GdAgGe in P-62m was studied in PBE+D3, where its unit-cell edge length a equals 7.109 Å and its lattice constant c equals 4.214 Å. In the lab, it shows a = 7.17, c = 4.241 Å (hexagonal ZrNiAl-type, single crystal, 300 K, powder XRD).
Within vdW-DF3-opt2, fluorite CaF2 is found to have a unit-cell edge length a of 5.442 Å. When CaF2 (Fm-3m) is measured, a = 5.46 Å (host lattice for dilute Eu2+ doping).
Within RPBE, orthorhombic Ta3N5 is found to have a unit-cell edge length a of 3.920 Å, a cell length b of 10.356 Å and a lattice constant c of 10.396 Å. When it is measured, a = 3.893, b = 10.264, c = 10.264 Å (diffraction, on the paper's own axes).
Within revPBE+D3, α-Tl is found to have a unit-cell edge length a of 3.496 Å and a lattice constant c of 5.559 Å. Measurements on it find a = 3.456 Å (α hexagonal).
orthorhombic GdSi in Pnma, orthorhombic was studied in RPBE, where its unit-cell edge length a equals 8.085 Å, its cell length b equals 3.897 Å and its lattice constant c equals 5.813 Å. Experiment gives it a = 7.973, b = 3.858, c = 5.753 Å (diffraction, on the paper's own axes).
Within PBE, orthorhombic AlOCl in Pmmn, orthorhombic is found to have a unit-cell edge length a of 3.170 Å, a cell length b of 3.663 Å and a lattice constant c of 8.909 Å. When it is measured, a = 3.61, b = 3.62, c = 7.67 Å (diffraction, on the paper's own axes).
rock-salt NaH was studied in optB88-vdW, where its unit-cell edge length a equals 4.791 Å. As measured, it has a = 4.89 Å (rock salt).
NaCl-type LaS was studied in HSEsol, where its unit-cell edge length a equals 5.812 Å. Measurements on it find a = 5.854 Å.
Within r2SCANh, beta-Ti3Au in Pm-3n is found to have a unit-cell edge length a of 5.084 Å. As measured, it has a = 5.096 Å (A15, X-ray diffraction).
cubic elpasolite Cs2KMnF6 was studied in PBE+D3, where its unit-cell edge length a equals 9.113 Å. As measured, it has a = 9.067 Å (single crystal, single-crystal X-ray diffraction).
monoclinic Ba6BiB3S12 in P2_1/c, monoclinic was studied in r2SCANh, where its unit-cell edge length a equals 12.987 Å, its cell length b equals 21.218 Å, its lattice constant c equals 8.481 Å and its β angle equals 101.85 degrees.
hexagonal Zr5Sn3 in P6_3/mcm, hexagonal was studied in BEEF-vdW, where its unit-cell edge length a equals 8.552 Å and its lattice constant c equals 5.807 Å. When Zr5Sn3 (P63/mcm) is measured, a = 8.461 Å (Mn5Si3 type).